Simulation summary

LDA run on TiBr2Cl [Amm2, orthorhombic], ε_biax = +1% in the (100) plane, all other strains zero finished: calculated minimum direct band gap = 0.207 eV
r²SCAN+rVV10 run on IrTe6Cl3 [R-3c, rhombohedral] finished: calculated minimum direct band gap = 1.566 eV
DD-PBE0 run on CaTiSeO6 [P312] finished: calculated minimum direct band gap = 4.472 eV
HSE06+D3 run on Xe (xenon) [P63/mmc, hexagonal] finished: calculated minimum direct band gap = 7.382 eV, directional harmonic mean hole mass ⟨1/mh*⟩⁻¹ = 2.174 m0; vs experiment: Xe (Fm-3m): band gap = 9.28 eV (experimental value quoted from Haensel et al.)
PBEsol run on CaLi4Sb2 [R-3m, rhombohedral] finished: calculated minimum direct band gap = 1.597 eV
HSE06 run on NaGaTe2 [P-4m2, tetragonal], (001) in-plane biaxial strain of -0.5% finished: calculated minimum direct band gap = 1.227 eV, median optical transition energy E_med = 5.374 eV, energy relative to the unstrained structure = 0.334 meV per atom, mean in-plane stress (negative in compression) = -0.258 GPa
DD-RSH-CAM run on ZrSeHBr [R3m, rhombohedral] finished: calculated minimum direct band gap = 2.900 eV
GW (G0W0@LDA) run on CuAlF4 [P-43m, cubic], at 6 GPa finished: calculated minimum direct band gap = 4.200 eV
HSE06+D3(BJ) run on AsS2 [P21] finished: calculated minimum direct band gap = 1.878 eV
rMGGAC run on SbTaO4 [Cmc21, orthorhombic] finished: calculated minimum direct band gap = 3.333 eV; vs experiment: SbTaO4 (Pna21): band gap = 3.7 eV (powder, diffuse reflectance)
HSE06 run on CsLuZnF6 [P312, trigonal], lattice fixed to that of CsScZnF6 finished: calculated minimum direct band gap = 7.764 eV
r²SCAN0 run on Sr3Ga3Si2SbO14 [P321, trigonal] finished: calculated minimum direct band gap = 6.707 eV, median optical transition energy E_med = 13.89 eV
HSE06 run on Be2Zn3S5 [R3m], +2.4% uniaxial strain along [0001] finished: calculated minimum direct band gap = 3.716 eV
r²SCAN run on K2CdSiTe4 [Fmm2, orthorhombic] finished: calculated minimum direct band gap = 1.073 eV
HLE16 run on LiH4PCO3 [P21/c, monoclinic], ε_[010] = -2.4%, uniaxial finished: calculated minimum direct band gap = 8.110 eV
r²SCANh run on TiPt2Se5Te [Cm, monoclinic], lattice fixed to that of ZrPt2Se5Te finished: calculated minimum direct band gap = 0.868 eV